Simulation summary

Crystal	Symmetry	Case	Method	Remark	Result	experiment
ZrO2	P42/nmc	-	HSE06@PBE	-	theoretical band gap 6.09 eV	band gap = 5.8 eV (tetragonal)
AlB3N4	Imm2	-	PET-OMat-S+D3(BJ) (machine-learned potential)	-	formation energy -0.89 eV/atom	-
wurtzite AlP	P6_3mc	-	GFN1-xTB (tight binding)	-	volume 21.5 Å³/atom	-
Al2Ga3InN6	Pm	uniaxial [010] strain of +1%	r²SCAN	doubtful	hole mass (harmonic mean over directions) 0.578 m_e	-
ZrTi2MoN4	R3m	-	PET-MAD-S 1.6 (machine-learned potential)	without LO-TO splitting	highest zone-center phonon frequency 570 cm-1	-
AuLiAsCl	Pmmn	-	PBEsol	-	volume 19.6 Å³/atom	-
Rb2PtH6	Fm-3m	-	vdW-DF	-	theoretical smallest direct gap 4.152 eV	-
K3Sb	P63/mmc	at 1.5 GPa	r²SCAN	without LO-TO splitting	highest zone-center phonon frequency 153 cm-1	-
Ca3AsCl3	Pm-3m	-	PBEsol	-	mean electron effective mass 0.42 m_e	-
HgAu2SiTe4	I-42m	-	SevenNet-0 (machine-learned potential)	-	bulk modulus 44 GPa	-
wurtzite ZnSe	-	biaxially strained by +3% in the (0001) plane	r²SCAN	without LO-TO splitting	highest zone-center phonon frequency 212 cm-1	unstrained ZnSe (zinc blende, F-43m): highest zone-centre phonon = 205 cm⁻¹ (powder, 300 K, Raman scattering)
YPb2Ge2	P-3m1	-	PET-MAD-S 1.6 (machine-learned potential)	-	elastic constant C11 81.83 GPa; elastic constant C12 26.99 GPa; elastic constant C13 19.47 GPa; elastic constant C33 37.38 GPa; elastic constant C44 -1.19 GPa	-